- β-silicon nitride: PBEsol+D3(BJ) average volume per atom 10.4 Å³/atom; vs measured: volume = 10.39 Å³/atom (150 K, diffraction)